Computed values

monoclinic Cu2GaAlO4 [P2/m] by SevenNet-l3i5+D3(BJ) (machine-learned potential) => shear modulus (Hill average) 62.60 GPa, Young's modulus (Hill average) 166.6 GPa, Poisson's ratio (Hill average) 0.331, longitudinal speed of sound in a polycrystal 6.590 km/s, transverse speed of sound in a polycrystal 3.315 km/s, elastic Debye temperature 505.6 K
magnesium metagermanate ilmenite by rigid-ion Morse (force field) => shear modulus (Hill average) 91.32 GPa, Young's modulus (Hill average) 235.8 GPa, elastic constant C11 379.1 GPa, elastic constant C12 145.8 GPa, elastic constant C13 89.89 GPa, elastic constant C33 304.2 GPa
grattarolaite (Fe3PO7) by LDA+U (remark: not the ground state) => magnetic moment 1.36 μB per atom
wurtzite magnesium oxide by MACE-MPA-0 (machine-learned potential) => shear modulus (Hill average) 49.90 GPa, Young's modulus (Hill average) 131.5 GPa, elastic constant C11 204.2 GPa, elastic constant C12 101.5 GPa, elastic constant C13 88.66 GPa, elastic constant C33 141.2 GPa; vs measured: MgO (Fm-3m): shear modulus = 130 GPa, Young's modulus = 332 GPa (298 K, Irtran 5)
trigonal Cd4Hg2SeTe5 [P3m1] by MACE-MPA-0 (machine-learned potential) => volume 35.8 Å³ per atom
orthorhombic hafnium titanate [Pmmm], -3.6% strain applied along the [100] axis by PBEsol => volume 11.3 Å³ per atom
trigonal In2GaN2As [P3m1], -1% strain applied along the [0001] axis by PBE+D3 => energy relative to the unstrained cell 0.832 meV/atom, uniaxial stress, positive in tension -1.451 GPa
rhombohedral LaYGa2O6 [R32] by PBE0@PBE => theoretical smallest direct gap 6.319 eV
cubic perovskite lanthanum ferrite, under 7.5 GPa by PBE (remark: doubtful: the k-mesh, or the interpolation on it, may be too coarse) => lattice constant a 3.820 Å, density 7.231 g/cm³, mean distance to the nearest neighbour 2.068 Å, shortest distance from O to its first shell of neighbours 1.910 Å, longest distance from O to its first shell of neighbours 1.910 Å, change in volume -4.579 %; vs measured: LaFeO3 (perovskite, Pnma) at ambient pressure: density = 6.631 g/cm³ (from unit-cell volume)
cubic sodium peroxide [Pm-3m] by MACE-MPA-0 (machine-learned potential) => formation energy -0.84 eV per atom; vs measured: Na2O2 (hexagonal, P-62m): formation enthalpy = -513.2 kJ/mol (298 K)
orthorhombic Fe3CoB4 [Imm2], +1% strain applied along the [100] axis by AM05 => magnetic moment 0.54 μB per atom
monoclinic WMo3S6Se2 [Pm], -1% strain applied along the [010] axis by GLLB-SC (remark: doubtful) => electron effective mass 0.71 electron masses
hexagonal NaLiO [P6_3/mmc] by HSE06@PBE => theoretical smallest direct gap 4.467 eV
Ge3N4 [P31c], -0.8% biaxial strain in the (0001) plane by PBE => lattice constant a 8.230 Å, lattice constant c 6.031 Å, density 5.143 g/cm³, mean distance to the nearest neighbour 1.845 Å, shortest distance from N to its first shell of neighbours 1.839 Å, longest distance from N to its first shell of neighbours 1.863 Å; vs measured: unstrained Ge3N4 (α, P31c): a = 8.196, c = 5.93 Å, density = 5.25 g/cm³
rhombohedral GeSi7 [R3] by PBE => lattice constant a 9.483 Å, lattice constant c 5.793 Å, density 2.973 g/cm³, mean distance to the nearest neighbour 2.354 Å
cubic cadmium telluride, +1% uniaxial deformation along [111], cell otherwise fixed by B3LYP => theoretical band gap 1.84 eV; vs measured: unstrained CdTe (F-43m): band gap = 1.45 eV (bulk)
MgCdNF [P3m1], +3% biaxial strain in the (0001) plane by PBEsol => lowest optical phonon at the zone centre (negative if imaginary) 81.22 cm⁻¹
trigonal lanthanum scandate [P3m1] by LDA (remark: doubtful: it includes the strain energy of another functional's geometry) => formation energy -3.66 eV per atom
hexagonal LaCu2 [P6/mmm], -1.5% isotropic strain within the (11-20) plane by PBEsol => volume 19.5 Å³ per atom; vs measured: unstrained LaCu2 (P6/mmm): volume = 20.76 Å³/atom (diffraction)
orthorhombic RuVO4 [Cmmm], under 5 GPa by PBEsol => density of states within about 0.2 eV of the Fermi level 0.581 states/eV per atom
tetragonal InGa3Al2N6 [P-4m2] by MACE-MPA-0 (machine-learned potential) => bulk modulus 161 GPa
Fe2SSe [P21/m], -2% uniaxial strain along [100] by PBE => volume 15.3 Å³ per atom
monoclinic ScBN2 [C2/m], +1.2% isotropic strain within the (001) plane by PBE => volume 9.5 Å³ per atom
tetragonal Al4P3As [I-42m] by PBEsol (remark: without LO-TO splitting) => highest zone-center phonon 428 cm⁻¹
cubic barium titanate, +2% strain applied along the [001] axis by revPBE => theoretical smallest direct gap 1.954 eV; vs measured: unstrained BaTiO3 (Pm-3m): band gap = 3.41 eV (thermal gap from high-temperature equilibrium conductivity (above 600 C), conductivity minimum vs PO2)
tetragonal YSc2InN4 [P4mm], under 7.5 GPa by PBE => change in volume -4.020 %
hexagonal tungsten triselenide [P6/mmm] by PBEsol => density of states within about 0.4 eV of the Fermi level 0.710 states/eV per atom, shear modulus (Hill average) 31.25 GPa, Young's modulus (Hill average) 80.18 GPa, elastic constant C11 127.2 GPa, elastic constant C12 31.79 GPa, elastic constant C13 18.58 GPa
WO3 [P4/nmm], +1.5% uniaxial strain along [001] by PET-OMat-S (machine-learned potential) => volume 14.5 Å³ per atom; vs measured: unstrained WO3 (P4/nmm): volume = 13.83 Å³/atom (diffraction)
orthorhombic Cd3AsBi [Cmme] by PET-MAD-S 1.6 (machine-learned potential) => formation energy 0.05 eV per atom
cubic CuGaAl [F-43m] by PBE => volume 16.3 Å³ per atom
trigonal VWSe2Te2 [P3m1], fixed NbWSe2Te2 cell by PBE => theoretical band gap 0.00 eV
monoclinic barium disulfide [C2/c], +3% biaxial (001) strain at constant perpendicular cell length by PBEsol => lowest optical phonon at the zone centre (negative if imaginary) 64.80 cm⁻¹, mean electronic relative permittivity 5.100, long-wavelength refractive index (mean over directions) 2.258